Calculated properties

Calculations on zincblende gallium arsenide [F-43m, No. 216] with AMSET without the carriers' screening of phonons (r²SCAN's bands fitted to HSE06's, with spin-orbit coupling) yield an AMSET-calculated hole mobility μh at 600 K of 129 cm² V⁻¹ s⁻¹, a (S²σ)_max for hole doping (AMSET, T = 600 K) of 39.8 μW/(cm K²), a p-type Seebeck coefficient S (10¹⁹ cm⁻³, 600 K, AMSET) of 352 μV/K, a maximum p-type thermoelectric figure of merit at 600 K (assumed κL) of 1.01, a hole drift mobility along the second-best axis at T = 600 K from AMSET of 129 cm² V⁻¹ s⁻¹ and an inverse hole lifetime due to polar phonons in the impurity-free crystal at 600 K of 27.1 per ps. Calculations on LaWN3 [R3c] with r²SCAN+D4 yield a computed Eg of 1.39 eV. Experiment gives it a band gap of 1.2 eV (powder). With HSE06, we obtain for ordered CdSe0.5S0.5 [Pna2_1, No. 33] a volume per atom of 27.2 Å^3/atom. Calculations on ZnScGaO4 [R3m] with r2SCAN yield a theoretical density of 5.14 g/cc, a signed distance to the hull of all other phases (positive above) of 36 meV atom⁻¹ and a crystal binding energy relative to isolated atoms of 5.40 eV atom⁻¹.